Simulation summary

At the GGA-PBE level, K(111) in #229 (12.0 Å film) (remark: doubtful) shows a density of states within about 0.2 eV of the Fermi energy of 0.878 states/eV per atom.
According to GGA-PBE, rock-salt TaC(110) in #225 (14.3 Å film) has a density of states within about 0.2 eV of the Fermi energy of 0.377 states/eV per atom.
At the GGA-PBEsol level, tetragonal Fe₂B in #140 shows a density of states within about 0.2 eV of the Fermi energy of 0.775 states/eV per atom, a spin polarization around the Fermi energy of -16.66 % and a largest local spin magnetic moment μ_spin of 1.772 μB. When Fe2B (I4/mcm) is measured, the ordered moment is 1.9 μB (tetragonal CuAl2-type, for Fe).
At the GGA-PBEsol level, a (110) slab of PdNi₃ (about 8 Å thick ({111} on the underlying cubic axes)) shows a density of states within about 0.2 eV of the Fermi energy of 1.713 states/eV per atom, a spin polarization around the Fermi energy of -81.01 % and a largest local spin magnetic moment μ_spin of 0.793 μB.
At the DFT-LDA level, MgSc₂Ga₂(100) in #127 (3.6 Å film) shows a density of states within about 0.2 eV of the Fermi energy of 1.227 states/eV per atom.
According to r²SCAN, gamma-MgAgSb(110) (4.6 Å film) has a density of states within about 0.2 eV of the Fermi energy of 0.087 states/eV per atom.
According to GGA-PBE, ε-FeSi-type NiSi has a density of states within about 0.2 eV of the Fermi energy of 0.347 states/eV per atom.
At the r²SCAN level, a (0001) slab of Fe (about 10 Å thick, with Ni for the outermost Fe) shows a density of states within about 0.2 eV of the Fermi energy of 0.645 states/eV per atom, a spin polarization around the Fermi energy of -58.55 % and a largest local spin magnetic moment μ_spin of 2.728 μB.